Computed values

When C₆H₄F₈N₂O₆ in P-1 is calculated with r2SCAN+D3(BJ) (remark: doubtful), the directional harmonic mean hole mass ⟨1/m_h*⟩⁻¹ is 6.276 m₀.
We ran DFT (LDA) on CrV₄ in R-3m (-3% uniaxial strain along [0001]) and found that its mean density of states in a window of roughly ±0.2 eV centred on E_F is 1.478 states/eV per atom.
When full-Heusler Fe₂GeTi in Fm-3m is calculated with DFT-PBEsol, the Hill-averaged shear modulus G_H is 137.5 GPa, the Young's modulus E in the Hill approximation is 345.2 GPa, the single-crystal elastic constant C11 is 416.6 GPa, the single-crystal elastic constant C12 is 144.8 GPa, the single-crystal elastic constant C44 is 138.5 GPa and the Hill-averaged Poisson ratio is 0.256.
We ran BEEF-vdW on Pt₂Sn₃ in P2₁/m (+3% biaxial strain in the (010) plane) and found that its mean density of states in a window of roughly ±0.2 eV centred on E_F is 0.408 states/eV per atom, its E(ε) − E(0) is 10.08 meV/atom and its mean in-plane stress σ_∥ (positive = tensile) is 2.192 GPa.
We ran DFT (r2SCAN) on Al8N4AsP3 in Cm (+2.25% uniaxial strain along [010]) and found that its computed band-gap energy is 0.56 eV.
When FeIr₂ in P-3m1 (spins up-up-down) is calculated with PBEsol+SOC, the magnetization M is 0.17 μ_B/atom.
When Au₃BiCuIn in P3m1 (on the lattice of Ni3CuInBi) is calculated with hybrid DFT (HSE06), the computed band-gap energy is 0.00 eV.
When C₃TaTi₃ in Cmcm (+0.8% biaxial strain in the (010) plane) is calculated with GFN1-xTB (tight binding), the E(ε) − E(0) is 1.991 meV/atom and the mean in-plane stress σ_∥ (positive = tensile) is 3.674 GPa.
We ran DFT (LDA) on HfMg₂Pb in P4/mmm and found that its mean atomic volume is 20.7 Å3/atom.
We ran DFT (r2SCAN) on C₂La₂N₄O in C2/c and found that its conduction-band effective mass is 1.35 m₀.
We ran r2SCAN-L on Ta₅Ti₃ in P4/mmm and found that its mean density of states in a window of roughly ±0.2 eV centred on E_F is 1.932 states/eV per atom.
We ran DFT-PBEsol on ordered Cu₂Zn₀.₅Hg₀.₅SnSe₂Te₂ in Amm2 and found that its formation energy per atom is -0.22 eV atom⁻¹.
When Fe4Pt3Ni in C2/m is calculated with EAM (force field), the frequency of the lowest Γ-point optical mode (negative values denote imaginary frequencies) is 70.26 1/cm.
We ran OFR2 on CrN₂TiW₂ in P4mm and found that its computed band-gap energy is 0.00 eV.
When Bi8Te3 in R-3m (-3% uniaxial strain along [0001], other dimensions held) is calculated with PBEsol+D3(BJ), the computed band-gap energy is 0.00 eV.
When C₂HfNi in P4/nmm is calculated with DFT-PBEsol, the single-crystal elastic constant C33 is 566.5 GPa, the single-crystal elastic constant C44 is 85.33 GPa, the Hill-averaged Poisson ratio is 0.287, the longitudinal wave velocity of the polycrystalline aggregate is 6.212 km/s, the transverse wave speed c_T in a polycrystalline solid is 3.395 km/s and the Debye temperature Θ_D from the average sound velocity is 525.3 K.
We ran rev-vdW-DF2 on Co2S in Cmcm (at 8 GPa) and found that its mean density of states in a window of roughly ±0.2 eV centred on E_F is 0.968 states/eV per atom.
When Al₆K in Pm-3m is calculated with PET-OMAD-S (machine-learned potential), the frequency of the lowest Γ-point optical mode (negative values denote imaginary frequencies) is -30.89 1/cm.
We ran DFT-PBEsol on Pt4S in P-421c and found that its mean density of states in a window of roughly ±0.2 eV centred on E_F is 0.507 states/eV per atom.
We ran DFT-PBEsol on CsGdO₂ in P6₃/mmc and found that its formation energy per atom is -2.71 eV atom⁻¹.
When AlTe₆Y₃ in R-3 is calculated with hybrid DFT (HSE06), the computed band-gap energy is 1.04 eV.
When FeNi₂Pt₁₂ in I4/m is calculated with SevenNet-0 (machine-learned potential), the Hill-averaged shear modulus G_H is 44.03 GPa, the Young's modulus E in the Hill approximation is 123.8 GPa, the single-crystal elastic constant C11 is 272.2 GPa, the single-crystal elastic constant C12 is 183.7 GPa, the single-crystal elastic constant C13 is 206.9 GPa and the single-crystal elastic constant C33 is 239.0 GPa.
When WIr2Ga in P4/mmm is calculated with vdW-DF-cx, the mean density of states in a window of roughly ±0.2 eV centred on E_F is 0.377 states/eV per atom and the average Fermi velocity is 6.952 10⁵ m/s.
We ran HSE12 on ordered IrRh₂Al₁.₅Ga₁.₅ in Pmmm (+0.8% uniaxial strain along [100]) and found that its E(ε) − E(0) is 0.799 meV/atom and its uniaxial stress (tension positive) is 2.328 GPa.
When C₄H₇I₂NS₂ in Cc (at 2.5 GPa) is calculated with rVV10 (remark: without LO-TO splitting), the highest phonon wavenumber at q = 0 (without LO–TO splitting) is 3121 1/cm.
When Al₂Rh₂Y in I4/mmm is calculated with DFT-PBEsol (remark: without LO-TO splitting), the highest phonon wavenumber at q = 0 (without LO–TO splitting) is 359 1/cm.
When CdPb₂Te₃ in I4/mmm is calculated with SevenNet-0 (machine-learned potential), the mean atomic volume is 33.5 Å3/atom.
We ran MS1 on palmierite-type Ba3Nb2O8 in R-3m (at 1.5 GPa) and found that its mean atomic volume is 17.3 Å3/atom. Measurements on Ba3Nb2O8 (R-3m) at ambient pressure find a volume of 17.29 Å³/atom (diffraction).
When BiFS in P6₃mc is calculated with PET-MAD-S 1.6+D3(BJ) (machine-learned potential), the bulk modulus B_0 is 53 GPa.
We ran rev-vdW-DF2 on nitrogen in P-1 (-0.75% uniaxial strain along [010]) and found that its longest N bond length in the first coordination shell is 1.111 angstrom and its mean lateral strain ε_lat is 0.259 %.
When PbIn2Te4 in I422 is calculated with hybrid DFT (HSE06), the formation energy per atom is -0.39 eV atom⁻¹.
We ran hybrid DFT (HSE06) on NaBe4P3 in R-3m (remark: doubtful: it includes the strain energy of another functional's geometry) and found that its formation energy per atom is -0.40 eV atom⁻¹.